* Y2CdZrO6 (space group P21/c), +3% uniaxial strain along [100]: GGA-PBE a 9.409 Å, cell parameter along the b axis 5.326 Å, c 5.733 Å, mass per unit volume 5.522 g/cm3, nearest-neighbor distance averaged over all atoms 2.165 Å, shortest bond length from Cd to its first coordination sphere 2.217 Å
* CdZn4Se5 (space group I-4m2), +2.4% biaxial strain in the (001) plane: GGA-PBE a 4.210 Å, c 28.45 Å, mass per unit volume 5.063 g/cm3, nearest-neighbor distance averaged over all atoms 2.525 Å, shortest bond length from Cd to its first coordination sphere 2.669 Å, distance from Cd to its farthest first-shell neighbor 2.669 Å
* perite (BiPbO<sub>2</sub>Cl): LDA a 5.547 Å, cell parameter along the b axis 12.04 Å, c 5.509 Å, mass per unit volume 8.732 g/cm3, nearest-neighbor distance averaged over all atoms 2.448 Å; vs expt.: a = 5.627, b = 12.425, c = 5.575 Å (diffraction, on the paper's own axes), density 8.16 g/cm³ (perite)
* AlGaPSb (space group P3m1, no. 156), +1% biaxial strain parallel to (0001): GGA-PBEsol a 4.123 Å, c 6.736 Å, mass per unit volume 4.177 g/cm3, nearest-neighbor distance averaged over all atoms 2.455 Å, shortest bond length from P to its first coordination sphere 2.374 Å, distance from P to its farthest first-shell neighbor 2.478 Å
* In<sub>3</sub>As<sub>2</sub>Sb (space group I-4m2, no. 119): r²SCAN a 4.439 Å, c 18.70 Å, mass per unit volume 5.553 g/cm3, nearest-neighbor distance averaged over all atoms 2.692 Å
* GeBi<sub>2</sub>Te<sub>4</sub> (space group R-3m, no. 166), pressure: 4 GPa: rVV10 a 4.320 Å, c 40.44 Å, mass per unit volume 7.631 g/cm3, nearest-neighbor distance averaged over all atoms 3.031 Å, shortest bond length from Ge to its first coordination sphere 2.988 Å, distance from Ge to its farthest first-shell neighbor 2.988 Å; vs expt.: GeBi2Te4 (hexagonal, R-3m) at ambient pressure: density 7.54 g/cm³; GeBi2Te4 (trigonal, R-3m) at ambient pressure: a = 4.322 Å
* PbCdTi<sub>2</sub> (space group Pmmm, no. 47), +1.5% biaxial strain parallel to (001): GGA-PBE a 3.131 Å, cell parameter along the b axis 4.300 Å, c 6.027 Å, mass per unit volume 8.502 g/cm3, nearest-neighbor distance averaged over all atoms 2.956 Å, shortest bond length from Pb to its first coordination sphere 3.013 Å
* FeRuBi<sub>2</sub>O<sub>6</sub> (space group R3, no. 146), -1.5% biaxial strain parallel to (0001): GGA-PBEsol a 5.534 Å, c 13.69 Å, mass per unit volume 9.209 g/cm3, nearest-neighbor distance averaged over all atoms 2.057 Å, shortest bond length from Bi to its first coordination sphere 2.328 Å, distance from Bi to its farthest first-shell neighbor 2.405 Å
* NiCo<sub>3</sub>Si<sub>4</sub> (space group R3, no. 146): GGA-PBEsol a 6.215 Å, c 7.649 Å, mass per unit volume 6.771 g/cm3, nearest-neighbor distance averaged over all atoms 2.306 Å, shortest bond length from Co to its first coordination sphere 2.297 Å, distance from Co to its farthest first-shell neighbor 2.735 Å
* AlY<sub>2</sub>Si<sub>2</sub> (space group Immm, no. 71), +1.5% biaxial strain parallel to (001): r²SCAN a 4.136 Å, cell parameter along the b axis 5.793 Å, c 8.676 Å, mass per unit volume 4.169 g/cm3, nearest-neighbor distance averaged over all atoms 2.710 Å, shortest bond length from Si to its first coordination sphere 2.424 Å; vs expt.: AlY2Si2 (Immm): a = 4.05, b = 5.748, c = 8.663 Å (diffraction, on the paper's own axes)
* half-Heusler FeVSb: GGA-PBEsol a 5.722 Å, mass per unit volume 8.102 g/cm3, nearest-neighbor distance averaged over all atoms 2.478 Å; vs expt.: a = 5.83 Å (half-Heusler)
* FeMn<sub>2</sub>Ge (space group Ama2, no. 40), -1.5% uniaxial strain parallel to [001]: GGA-PBE a 4.173 Å, cell parameter along the b axis 8.991 Å, c 5.056 Å, mass per unit volume 8.346 g/cm3, nearest-neighbor distance averaged over all atoms 2.468 Å, shortest bond length from Mn to its first coordination sphere 2.431 Å
* SnGe<sub>4</sub>S<sub>2</sub>Se<sub>3</sub> (space group R3m, no. 160), +1% biaxial strain parallel to (10-10): LDA a 3.872 Å, c 49.19 Å, mass per unit volume 5.495 g/cm3, nearest-neighbor distance averaged over all atoms 2.630 Å, shortest bond length from Sn to its first coordination sphere 2.696 Å, distance from Sn to its farthest first-shell neighbor 2.718 Å
* cubic PbTiO3 (space group Pm-3m), started as Pm-3m: GGA-PBEsol a 3.920 Å, mass per unit volume 8.355 g/cm3, nearest-neighbor distance averaged over all atoms 2.122 Å, minimum nearest-neighbour distance for Pb 2.772 Å; vs expt.: a = 3.97 Å (cubic); PbTiO3 (P4mm): density 7.94 g/cm³
* MnPdBa<sub>3</sub>O<sub>6</sub> (space group R-3c, no. 167): PBE+U a 10.21 Å, c 11.60 Å
* RuZrSi (space group P-62m, no. 189), -1% biaxial strain parallel to (0001): GGA-PBE a 6.635 Å, c 3.748 Å, mass per unit volume 7.683 g/cm3, nearest-neighbor distance averaged over all atoms 2.582 Å, shortest bond length from Ru to its first coordination sphere 2.478 Å, distance from Ru to its farthest first-shell neighbor 3.053 Å; vs expt.: unstrained RuZrSi (P-62m): a = 6.684, c = 3.672 Å (diffraction)
* NbTa<sub>3</sub>O<sub>10</sub> (space group Cm, no. 8), +0.75% biaxial strain parallel to (100): GGA-PBEsol a 7.664 Å, cell parameter along the b axis 7.782 Å, c 6.841 Å, mass per unit volume 6.784 g/cm3, nearest-neighbor distance averaged over all atoms 1.933 Å, shortest bond length from Nb to its first coordination sphere 1.879 Å
* Co<sub>3</sub>PtPd<sub>2</sub>O<sub>6</sub> (space group C2/m, no. 12): GGA-PBE a 12.02 Å, cell parameter along the b axis 2.858 Å, c 8.891 Å, mass per unit volume 8.945 g/cm3, nearest-neighbor distance averaged over all atoms 1.936 Å, interaxial angle β in the conventional cell 124.1 deg
* Ni<sub>2</sub>CoPtGe<sub>2</sub>Si<sub>2</sub> (space group Pm, no. 6), -1% biaxial strain parallel to (010): GGA-PBEsol a 5.228 Å, cell parameter along the b axis 3.462 Å, c 5.759 Å, mass per unit volume 9.127 g/cm3, nearest-neighbor distance averaged over all atoms 2.307 Å, shortest bond length from Ni to its first coordination sphere 2.268 Å
* Pb2BiTaO6 (space group P4/mmm), at 3 GPa: GGA-PBE a 4.238 Å, c 8.506 Å, mass per unit volume 9.786 g/cm3, nearest-neighbor distance averaged over all atoms 2.233 Å, shortest bond length from Bi to its first coordination sphere 2.119 Å, distance from Bi to its farthest first-shell neighbor 2.319 Å
* Rh<sub>2</sub>Ru<sub>3</sub> (space group C2/m, no. 12): GGA-PBE a 16.61 Å, cell parameter along the b axis 2.720 Å, c 6.391 Å, mass per unit volume 12.19 g/cm3, nearest-neighbor distance averaged over all atoms 2.645 Å, interaxial angle β in the conventional cell 106.2 deg
* Nb<sub>3</sub>CN<sub>2</sub> (space group C2/m, no. 12), +2.4% uniaxial strain parallel to [001]: r²SCAN a 16.26 Å, cell parameter along the b axis 3.111 Å, c 5.578 Å, mass per unit volume 7.988 g/cm3, nearest-neighbor distance averaged over all atoms 2.193 Å, shortest bond length from C to its first coordination sphere 2.178 Å
* Ti<sub>2</sub>PbSrO<sub>6</sub> (space group Pmm2, no. 25), +1.6% biaxial strain parallel to (100): GGA-PBEsol a 3.853 Å, cell parameter along the b axis 7.922 Å, c 4.059 Å, mass per unit volume 6.521 g/cm3, nearest-neighbor distance averaged over all atoms 2.022 Å, shortest bond length from Pb to its first coordination sphere 2.486 Å
* YScGaN3 (space group P3m1): GGA-PBEsol a 3.233 Å, c 7.690 Å, mass per unit volume 5.860 g/cm3, nearest-neighbor distance averaged over all atoms 2.239 Å
* SnTiBa<sub>2</sub>O<sub>6</sub> (space group P4/mmm, no. 123): LDA a 4.033 Å, c 8.032 Å, mass per unit volume 6.828 g/cm3, nearest-neighbor distance averaged over all atoms 2.148 Å, shortest bond length from Ti to its first coordination sphere 1.932 Å, distance from Ti to its farthest first-shell neighbor 2.017 Å
* Al<sub>6</sub>Cu<sub>2</sub>AgCo (space group P3m1, no. 156), +0.8% uniaxial strain parallel to [0001]: GGA-PBEsol a 4.132 Å, c 10.10 Å, mass per unit volume 5.069 g/cm3, nearest-neighbor distance averaged over all atoms 2.433 Å, shortest bond length from Cu to its first coordination sphere 2.435 Å, distance from Cu to its farthest first-shell neighbor 2.875 Å
* KBSi2O6 (space group P212121), -1.5% uniaxial strain along [001]: r²SCAN a 4.719 Å, cell parameter along the b axis 9.985 Å, c 10.29 Å, mass per unit volume 2.769 g/cm3, nearest-neighbor distance averaged over all atoms 1.646 Å, shortest bond length from K to its first coordination sphere 2.666 Å; vs expt.: KBSi2O6 (P212121): a = 4.704, b = 9.963, c = 10.435 Å (diffraction, on the paper's own axes)
* Sn<sub>2</sub>LaKO<sub>6</sub> (space group P4/mmm, no. 123), pressure: 10 GPa: r²SCAN a 3.982 Å, c 8.036 Å, mass per unit volume 6.666 g/cm3, nearest-neighbor distance averaged over all atoms 2.147 Å, shortest bond length from K to its first coordination sphere 2.815 Å, distance from K to its farthest first-shell neighbor 3.001 Å
* ZnHgTe<sub>2</sub> (space group P3m1, no. 156), +1.5% uniaxial strain parallel to [0001]: GGA-PBEsol a 4.417 Å, c 7.436 Å, mass per unit volume 6.890 g/cm3, nearest-neighbor distance averaged over all atoms 2.695 Å, shortest bond length from Hg to its first coordination sphere 2.795 Å, distance from Hg to its farthest first-shell neighbor 2.809 Å
* AgMn<sub>3</sub>O<sub>6</sub> (space group Cc, no. 9): PBE+U a 8.769 Å, cell parameter along the b axis 5.233 Å, c 12.10 Å, interaxial angle β in the conventional cell 95.80 deg
* Nb<sub>2</sub>ZrHfO<sub>8</sub> (space group P2/m, no. 10): GGA-PBE a 6.183 Å, cell parameter along the b axis 3.570 Å, c 6.197 Å, mass per unit volume 7.510 g/cm3, nearest-neighbor distance averaged over all atoms 2.175 Å, interaxial angle β in the conventional cell 109.4 deg
* PdCoRu<sub>2</sub>Si<sub>8</sub> (space group R-3m, no. 166): GGA-PBE a 3.884 Å, c 40.87 Å, mass per unit volume 5.524 g/cm3, nearest-neighbor distance averaged over all atoms 2.391 Å